Simulation summary

| compound | space group | system | method | result | experiment |
|---|---|---|---|---|---|
| Ca3V2O8 | C2/m | - | GW (G0W0@r2SCAN) | theoretical band gap 5.90 eV | Ca3V2O8 (R3c): band gap = 3.55 eV (powder, UV-vis diffuse reflectance) |
| La$_{2}$Ni$_{4}$AuGe$_{3}$ | P$\bar{4}$m2 | - | DFT-r2SCAN | imaginary dielectric function ε$_{2}$ (interband only) at 3 eV 9.3; imaginary dielectric function ε$_{2}$ (interband only) at 5 eV 7.4 | - |
| ternary skutterudite Rh$_{2}$Ge$_{3}$Se$_{3}$ | R$\bar{3}$ | - | r2SCAN with spin–orbit coupling | r2SCAN band gap with spin-orbit coupling 0.64 eV | - |
| NiPd$_{2}$Pt$_{5}$ | I4/mmm | - | DFT-r2SCAN | absolute value of the spin moment μ$_{S}$ at the Ni site (SOC included) 1.15 μ_B; absolute value of the spin moment μ$_{S}$ at the Pd site (SOC included) 0.12 μ_B; absolute value of the spin moment μ$_{S}$ at the Pt site (SOC included) 0.17 μ_B; net spin moment μ$_{S}$ from a spin-orbit calculation 2.16 μB per formula unit | - |
| Co$_{2}$V$_{2}$O$_{5}$(SeO$_{3}$)$_{2}$ | P2$_{1}$/m | - | r2SCAN+U | Néel temperature T$_{N}$ 8.7 K; mean-field ordering temperature 17 K; paramagnetic Curie–Weiss temperature -10 K; energy width of the spin-wave spectrum 3.8 meV; maximum magnon velocity v$_{max}$ 1.3 km s⁻¹ | - |
| YRuGe | I4/mmm | - | DFT-r2SCAN | V/N 19.8 Å3/atom | - |
| NiW$_{3}$(PO$_{4}$)$_{6}$ | P1 | - | r2SCAN+U | average atomic basin volume of nickel from Bader analysis 8.5 Å^3; average atomic basin volume of tungsten from Bader analysis 9.2 Å^3; average atomic basin volume of phosphorus from Bader analysis 2.8 Å^3; average atomic basin volume of oxygen from Bader analysis 16.0 Å^3 | - |
| MgNb2Ir3Sb3 | Cc | - | DFT-r2SCAN | m$_{h}$ at 8° to the (001) plane normal 0.79 m_e; m* of holes at 8° from the a-axis 4.8 m_e; hole mass along the b-axis 7.4 m_e | - |
| Cs$_{6}$Ho$_{21}$S$_{34}$Cl | C2/m | - | r2SCAN+rVV10 | VBM-referenced center of mass of the occupied Cl 3p partial DOS -1.91 eV | - |
| V$_{2}$O$_{2}$(CN$_{2}$) | P$\bar{3}$m1 | - | DFT-r2SCAN | Curie point T$_{c}$ 161 K; mean-field ordering temperature 219 K; paramagnetic Curie–Weiss temperature 219 K; energy width of the spin-wave spectrum 77 meV; quadratic spin-wave dispersion coefficient 102 meV Å²; exchange stiffness constant A$_{ex}$ 2.3 pJ/m | - |
| La$_{2}$Ti$_{2}$O$_{7}$ pyrochlore | - | - | DFT-r2SCAN | K$_{0}$ 189 GPa | - |
| MgIrSn | F$\bar{4}$3m | Sn-119 Mossbauer data | DFT-r2SCAN | isomer shift (IS) at the Sn site relative to CaSnO$_{3}$ or SnO$_{2}$ 1.62 mm/s; quadrupole splitting ΔE$_{Q}$ of Sn 0.00 mm/s | - |
| (NH$_{4}$)$_{2}$Ge$_{7}$O$_{15}$ | C2/c | - | r2SCAN shifted to the HSE06 gap | static refractive index n(0) 1.67; high-frequency dielectric constant 2.78; refractive index at 589 nm 1.69; optical anisotropy Δn in the long-wavelength limit 0.011; birefringence (λ = 589 nm) 0.012; constringence 51 | - |
| Co$_{8}$O$_{2}$(AsO$_{6}$)(AsO$_{4}$)$_{2}$ | C2/m | - | r2SCAN+U | minimum As–O interatomic distance 1.69 Å; minimum Co–O interatomic distance 2.04 Å | - |
| HfPd5Ag2 | I4/mmm | - | DFT-r2SCAN | imaginary dielectric function ε$_{2}$ (interband only) at 0.5 eV 37; imaginary dielectric function ε$_{2}$ (interband only) at 0.75 eV 45; imaginary dielectric function ε$_{2}$ (interband only) at 1 eV 48; imaginary dielectric function ε$_{2}$ (interband only) at 1.25 eV 37; imaginary dielectric function ε$_{2}$ (interband only) at 1.5 eV 30; imaginary dielectric function ε$_{2}$ (interband only) at 2 eV 27 | - |
| SrPb$_{3}$Sn$_{2}$Se$_{6}$ | C2/m | - | r2SCAN+rVV10 | V/N 28.6 Å3/atom | - |